Volume: calculated and measured

cubic Laves phase LuCo2 (Fd-3m)
- calculated, CHGNet 0.3.0 (machine-learned potential): 14.51 Å³/atom
- calculated, PBE: 14.77 Å³/atom
- calculated, PBEsol: 13.98 Å³/atom
- calculated, SevenNet-0 (machine-learned potential): 14.62 Å³/atom
- calculated, r2SCAN: 14.62 Å³/atom
- expt.: 15.06 Å³/atom (diffraction)

Tl3BO3 (P63/m)
- calculated, HSE06: 20.74 Å³/atom
- calculated, LDA: 18.66 Å³/atom
- calculated, PBE: 21.48 Å³/atom
- calculated, r2SCAN: 20.07 Å³/atom
- calculated, PBEsol: 19.47 Å³/atom
- expt.: 20.09 Å³/atom (diffraction)

C26H26Br2N4O2 (P-1)
- calculated, r2SCAN+rVV10: 9.68 Å³/atom
- expt.: 10.23 Å³/atom (173 K, diffraction)

C2H9N4O4P (Cc)
- calculated, MACE-MPA-0+D3(BJ) (machine-learned potential): 9.52 Å³/atom
- calculated, HSE06+D3: 8.937 Å³/atom
- calculated, SevenNet-0+D3(BJ) (machine-learned potential): 8.906 Å³/atom
- calculated, rVV10: 9.043 Å³/atom
- calculated, r2SCAN+rVV10: 8.75 Å³/atom
- expt.: 9.31 Å³/atom (293 K, diffraction)